| Formula | Symmetry | Case | measured | Method | Remark | Result |
|---|---|---|---|---|---|---|
| ordered PbSnMg0.5Cd0.5Te3 | C2, no. 5 | - | - | optB88-vdW | - | mean density of states in a window of roughly ±0.4 eV centred on E_F 0.139 states/eV per atom |
| In2Co | Fm-3m, no. 225 | - | - | r2SCAN meta-GGA | - | VRH Poisson's ratio 0.316; polycrystalline longitudinal elastic wave velocity v_l 4.277 km s⁻¹; polycrystalline shear wave velocity 2.218 km s⁻¹; Debye temperature from elastic constants 275.4 K |
| IrCoF6 | P3, no. 143 | - | - | PET-OMat-S (machine-learned potential) | - | volume per atom 13.1 Å3/atom |
| RuCo2IrSi4 | Pmmm, no. 47 | under 5 GPa | - | r2SCAN meta-GGA | - | distance from silicon to the furthest atom in its first coordination sphere 2.691 Å; ΔV/V_0 -1.860 % |
| BiCa2CsO5 | Immm, no. 71 | - | - | AM05 | - | conduction-band effective mass 0.54 m_0 |
| BiCuTe | C2/c, no. 15 | - | - | BEEF-vdW | doubtful: it includes the strain energy of another functional's geometry | E_form 0.01 eV per atom |
| Sr2CoAl | R3m | on the lattice of Sr2PdAl | - | r2SCAN meta-GGA | - | Debye temperature from elastic constants 157.3 K |
| Ni9Pt2Co | P-3m1, no. 164 | biaxial ε_∥ = +1%, (0001) plane | - | r2SCAN meta-GGA | - | calculated E_gap 0.00 eV |
| GaBN2 | P-4m2, no. 115 | +2% [110] uniaxial strain | - | B1WC | - | calculated lowest direct bandgap 4.685 eV |
| H2TeAsF5 | P21 | - | - | DFT-LDA | doubtful: the cells may differ in a second way, such as a distortion that only some of them made, so their differences needn't come from the stated change | E_form -1.53 eV per atom |
| magnesium metagermanate ilmenite | - | under uniaxial strain of +1% in the [0001] direction, other dimensions fixed | - | HSE06 hybrid DFT | - | conduction-band effective mass 0.35 m_0 |
| C7H5NO5 | P-1, no. 2 | biaxial ε_∥ = -0.75%, (001) plane | - | N12 | - | hole eff. mass (directional harmonic avg.) 3.065 m_0 |
| Hf3Ta2CrN6 | P3m1 | - | - | MACE-MPA-0 (machine-learned potential) | without LO-TO splitting | highest phonon wavenumber at q = 0 (without LO–TO splitting) 622 cm^-1 |
| Pt6Ni2Co3Rh | I4/mmm, no. 139 | - | - | r2SCAN meta-GGA | doubtful | volume per atom 13.6 Å3/atom |
| MoSiC2 | P-4m2 | at 5 GPa | - | DFT (PBEsol) | - | volume per atom 11.4 Å3/atom |
| ordered Ba0.5Sr0.5Cr2O4 | P-31m, no. 162 | - | - | HSE06 hybrid DFT | - | calculated E_gap 0.00 eV |
| Co4Ag | I4/m, no. 87 | - | - | DFT (PBEsol) | - | largest on-site spin moment 1.643 Bohr magnetons |
| ZnAg2Br2I2 | P1, no. 1 | - | - | DFT (PBEsol) | - | B_0 17 GPa |
| La2CrCu3P4 | P-4m2 | - | - | DFT (PBEsol) | - | E_form -0.71 eV per atom |
| InNbO4 | C2/c | - | - | r2SCAN meta-GGA | - | E_form -2.49 eV per atom |
| IrTl2Br5 | P4/mmm, no. 123 | - | - | WC | doubtful | mean density of states in a window of roughly ±0.2 eV centred on E_F 0.703 states/eV per atom |
| GaAgLa2 | Fm-3m, no. 225 | - | - | DFT (PBEsol) | - | B_0 57 GPa |
| anatase-type SnO2 | I41/amd | - | SnO2 (P42/mnm): band gap 3.6 eV (bulk) | HSE06 hybrid DFT | - | calculated E_gap 3.45 eV |
| ordered Sc0.25Ga0.5Al0.25N | I-4, no. 82 | - | - | DD-RSH-CAM | - | calculated E_gap 4.59 eV |
| Ir3V3Ge2Si | P-62m, no. 189 | in the Nb3Ir3Ge2Si lattice | - | r2SCAN meta-GGA | - | mean NN distance 2.535 Å; ⟨d⟩ from the V site to its 11 NNs 2.854 Å |
| VCaO2H | P4/mmm, no. 123 | - | - | HSE06 hybrid DFT | - | calculated E_gap 2.09 eV |
| ScKTe2 | P63/mmc, no. 194 | - | - | r2SCAN meta-GGA | - | conduction-band effective mass 0.67 m_0 |
| Mn2BaGe2 | I4/mmm, no. 139 | antiferromagnetic order between adjacent (110) planes | Mn2BaGe2 (I4/mmm): ordered moment 3.6 μB (for Mn, 2 K, neutron diffraction) | vdW-DF2 | - | mean density of states in a window of roughly ±0.4 eV centred on E_F 0.982 states/eV per atom; spin polarization ratio near the Fermi energy -1.07 %; largest on-site spin moment 3.138 Bohr magnetons; energy difference ΔE with respect to the ferromagnetically initialised state 171.3 meV per Mn atom |
| C8H16N2O8S2 | P-1, no. 2 | under 6 GPa | - | rVV10 | doubtful: the cell isn't fully relaxed | calculated lowest direct bandgap 2.763 eV |
| TiMgCl6 | R-3, no. 148 | - | - | r2SCAN meta-GGA | - | calculated lowest direct bandgap 2.249 eV |
| Al3SiCP2N | P1, no. 1 | - | - | HSE06 hybrid DFT | - | E_form -0.46 eV per atom |
| HfTiFe3P2 | R3m | - | - | vdW-DF3-opt2 | - | volume per atom 12.6 Å3/atom |